First-principles data

crystal, space group, case, method, result, experimental value
BeKPS₄, No. 82, (100) surface, r²SCAN+rVV10, ionization energy 6.1 eV, -
NiAs-type SnIr, -, -, PBE, density 12.96 g/cm³; energy above competing phases 0 meV/atom; cohesive energy 5.46 eV/atom; states at Fermi level 0.42 per eV per atom, -
"Si: the Si(001) surface with 1 Ge and 3 H added, structure 746e4f", -, -, PBEsol, energy from the start -0.25 eV, -
ScV2Al20, Fd-3m, -, BEEF-vdW, volume 16 Å³/atom, volume 16.56 Å³/atom (diffraction)